| Formula | Symmetry | Case | Functional | Remark | Result | lab value |
|---|---|---|---|---|---|---|
| MgZn2O3 | Cmc2_1, orthorhombic | uniaxial strain ε = -1.6% along [010] | DFT-PBE | - | lattice parameter a 3.319 Å; b 16.77 Å; c 5.288 Å; ρ 4.584 g cm⁻³; nearest-neighbor distance averaged over all atoms 1.989 Å; smallest first-neighbour distance of magnesium 1.983 Å | - |
| AgH4InO4 | P2/m | - | PBE+D3(BJ) | - | ρ 4.742 g cm⁻³; nearest-neighbor distance averaged over all atoms 1.240 Å; lattice parameter a 4.568 Å; b 3.455 Å; c 6.449 Å; cell angle beta (conventional cell) 90.39 deg | - |
| silver chromium disulfide | R3m, rhombohedral | - | DFT-PBEsol | - | maximum spin magnetic moment on a single atom 2.599 μB | ordered moment = 2.66 μB (for Cr, 1.5 K, neutron powder diffraction) |
| rock-salt NaF | Fm-3m | -1% biaxial strain in the (001) plane | HSE06@PBE | - | calculated VBM–CBM gap 8.83 eV | unstrained NaF (Fm-3m): band gap = 11.5 eV (approximate value) |
| Ge2SiC | R3m, rhombohedral | - | optB88-vdW | - | calculated VBM–CBM gap 0.00 eV | - |
| Y2Pd2Pb | P4/mbm | - | DFT-r2SCAN | doubtful: it includes the strain energy of another functional's geometry | enthalpy of formation -0.91 eV/atom | - |
| NbMoSe2S2 | P3m1 | - | PBE+D3(BJ) | - | mean density of states in a window of roughly ±0.2 eV centred on E_F 0.469 states/eV per atom | - |
| FePtNi6 | P4/mmm, tetragonal | - | DFT-PBEsol | doubtful | net magnetic moment μ 0.88 μ_B/atom | - |